1. Sn$_8$Au$_2$Pd$_3$Ag (space group Pm, No. 6): optB86b-vdW density of states within about 0.4 eV of the Fermi level 0.370 states/eV per atom
2. Ca2CrO3I (space group P4/nmm): r2SCAN+rVV10 (remark: without LO-TO splitting) highest zone-center phonon 729 cm-1
3. Pt$_3$TeS$_3$Se$_2$ (space group P3m1, No. 156): OFR2 calculated band gap 0.00 eV
4. SnAuSb (space group P2$_1$3, No. 198): PBEsol formation energy -0.16 eV/atom
5. Cu$_4$Ni$_3$ (space group R3m, No. 160): EAM (force field) elastic constant C44 57.88 GPa, Poisson's ratio (Hill average) 0.289, longitudinal speed of sound in a polycrystal 5.080 km/s, transverse speed of sound in a polycrystal 2.766 km/s, elastic Debye temperature 408.0 K
6. Cr (space group Im-3m), +1% biaxial strain in the (001) plane: vdW-DF density of states within about 0.2 eV of the Fermi level 0.704 states/eV per atom, mean Fermi velocity 5.337 10⁵ m/s
7. GaCd$_2$AgO$_4$ (space group Ama2, No. 40): MACE-MPA-0 (machine-learned potential) volume 15.6 Å³/atom
8. TiMo5 (space group Cmmm), on the lattice of HfMo5: HSE06 density of states within about 0.2 eV of the Fermi level 0.406 states/eV per atom, shear modulus (Hill average) 106.1 GPa, Young's modulus (Hill average) 272.4 GPa, Poisson's ratio (Hill average) 0.283, longitudinal speed of sound in a polycrystal 6.234 km/s, transverse speed of sound in a polycrystal 3.427 km/s
9. Ga2Al2NAs3 (space group P-4m2): PBEsol hole mass (harmonic mean over directions) 0.143 m_e
10. Y$_2$AsSb (space group R$\bar{3}$m, No. 166): r2SCAN density of states within about 0.2 eV of the Fermi level 0.111 states/eV per atom
11. higher manganese silicide Mn$_4$Si$_7$, [001] axis strained uniaxially by +1.6%: HSE06 electron effective mass 1.36 m_e
12. Zn$_2$BaCs$_2$Te$_4$ (space group C2/m, No. 12): SevenNet-0+D3(BJ) (machine-learned potential) lowest optical phonon at the zone centre (negative if imaginary) 34.72 cm⁻¹
13. ZrSi$_4$C$_5$ (space group P3m1, No. 156): RPA@r2SCAN formation energy -0.16 eV/atom
14. Ni$_{13}$Ti$_3$ (space group P$\bar{6}$m2, No. 187): MACE-MPA-0 (machine-learned potential) (remark: without LO-TO splitting) highest zone-center phonon 267 cm-1
15. Au9InSn2 (space group P-6m2), +3% biaxial strain in the (0001) plane: r2SCAN density of states within about 0.4 eV of the Fermi level 0.342 states/eV per atom, mean in-plane stress, positive in tension 0.229 GPa
16. CuNaPS$_4$ (space group I$\bar{4}$, No. 82): r2SCAN (remark: doubtful: it includes the strain energy of another functional's geometry) formation energy -0.55 eV/atom
17. MgCu2SnSe4 (space group I-4): SCAN+rVV10 (remark: doubtful: it includes the strain energy of another functional's geometry) formation energy -0.56 eV/atom
18. PtPdNb$_6$ (space group Pm$\bar{3}$, No. 200): OFR2 volume 17.0 Å³/atom
19. Ru$_3$Nb$_2$Ti$_3$ (space group Cmmm, No. 65), shear strain of +4.5% between the [010] and [100] directions: PBEsol density of states within about 0.2 eV of the Fermi level 0.701 states/eV per atom, energy relative to the unstrained cell 6.946 meV/atom, shear stress 3.254 GPa
20. Pb$_3$FeMn$_2$ (space group Cmmm, No. 65): PET-OMat-S (machine-learned potential) volume 20.4 Å³/atom
21. hafnon (hafnium silicate), (001) plane strained biaxially by +0.5%: PBEsol energy relative to the unstrained cell 0.587 meV/atom, mean in-plane stress, positive in tension 1.995 GPa
22. Sn$_3$Ge$_2$Si$_7$ (space group P3m1, No. 156), (11$\bar{2}$0) plane strained biaxially by +2%: rMS-RPBEl calculated smallest direct gap 0.241 eV
23. LiNaFr$_2$Se$_2$ (space group P$\bar{4}$m2, No. 115), [100] axis strained uniaxially by +1.5%: sX-LDA onset of strong absorption (10 per μm) 3.378 eV, reflectance at 589 nm 15.51 %, refractive index at 589 nm 2.299, extinction coefficient at 589 nm 0.001, refractive index at 193 nm 1.551, extinction coefficient at 193 nm 1.313
24. In$_4$PtIrBa$_2$ (space group Amm2, No. 38), [010] axis strained uniaxially by +2%: r2SCAN volume 26.7 Å³/atom
25. Hg$_3$BeS$_4$ (space group P$\bar{4}$3m, No. 215), 2 GPa: DSH calculated band gap 1.49 eV
26. zirconium tin carbide MAX phase: HSE06 density of states within about 0.2 eV of the Fermi level 0.307 states/eV per atom, shear modulus (Hill average) 91.68 GPa, Young's modulus (Hill average) 226.1 GPa, elastic constant C11 250.4 GPa, elastic constant C12 77.99 GPa, elastic constant C13 88.78 GPa [measured: Young's modulus 178 GPa]
27. C$_{34}$H$_{16}$ (space group P2$_1$/c, No. 14), (001) plane strained biaxially by -0.75%: r2SCAN+rVV10 volume 8.9 Å³/atom [measured: unstrained C34H16 (P21/c): volume 9.23 Å³/atom (100 K, diffraction)]
28. Zn$_2$Be$_2$NaP$_3$ (space group R$\bar{3}$m, No. 166), R$\bar{3}$m atomic arrangement with 100% mixed pairs: PBE0-1/3 calculated band gap 1.94 eV
29. Ag$_5$Au (space group C2/m, No. 12), 16 GPa: HSE06 density of states within about 0.2 eV of the Fermi level 0.207 states/eV per atom
30. VMo$_3$Se$_4$Te$_4$ (space group Pm, No. 6), [010] axis strained uniaxially by -1.5%: OFR2 density of states within about 0.4 eV of the Fermi level 0.402 states/eV per atom
31. C4H12Br4CuN2 (space group C2/c), at 12 GPa: HISS calculated band gap 2.22 eV
32. Fe4CoPd2Ni (space group I4/mmm): SevenNet-l3i5 (machine-learned potential) shear modulus (Hill average) 42.43 GPa, Young's modulus (Hill average) 116.7 GPa, elastic constant C11 237.2 GPa, elastic constant C12 86.74 GPa, elastic constant C13 124.3 GPa, elastic constant C33 260.6 GPa